DFT results

spinel sodium molybdate; PBEsol; average volume per atom 13.4 A^3/atom; vs experiment: volume 13.50 Å³/atom (298 K, diffraction)
ordered Ge₀.₂₅Si₀.₇₅O₂ (No. 65), neutral vacant O site (VO) (site 1 of 3), relative to the pure elements, supercell of 24 atoms; MS2 (remark: doubtful: it includes the strain energy of another functional's geometry); E_f 6.59 eV
Zr4AlPb (P-6m2), Sc substituting for Zr (next to 2 Al, 3 Pb and 6 Zr), 1 in 24; PBE (remark: doubtful: it includes the strain energy of another functional's geometry); ΔE_sub -0.23 eV
ordered ZnS₀.₅Se₀.₅ (No. 160), neutral vacant S site (VS), relative to the pure elements, supercell of 28 atoms; PBE (remark: doubtful: it includes the strain energy of another functional's geometry); E_f 3.26 eV
MoReS₃Te (No. 156); rev-vdW-DF2; density of states within about 0.4 eV of the Fermi energy 0.319 states/eV per atom
HfSe2 (P21/c), (001) surface, 6.5 Å film; MACE-MPA-0 (machine-learned potential); E_surf 0.18 J m⁻²
palladium cobalt iridium silicide (PdCoIr₂Si₈) (No. 65), Fe substitutional on Ir (FeIr), 1 in every 4 substituted; LDA; lattice parameter a 7.894 Å; b lattice parameter 10.94 Å; lattice constant c 3.896 Å; ⟨d_NN⟩ (dopant site, 8-fold coordination) 2.302 Å; atomic volume change ΔΩ/Ω_0 -2.501 %
W₂Mo₂Se₇Te (No. 8), neutral Mo-on-Se antisite (MoSe) (site 1 of 7), relative to the pure elements, supercell of 24 atoms; rVV10; E_f 4.81 eV
zirconium monosilicide (ZrSi) (No. 194); r2SCAN; average v_F 4.868 10⁵ m/s
Mg3ZnCdO5 (P2/m); SevenNet-0 (machine-learned potential); heat of formation -2.07 eV per atom
indium gallium phosphide (In₂GaP₃) (No. 156), (112̄0) slab, 6.1 Å thick film; HSE06@PBE; EA 4.52 eV
(110)-oriented intermetallic OsRhAl₂ surface (No. 225), 4.2 Å thick film; PBEsol; E_surf 2.68 J m⁻²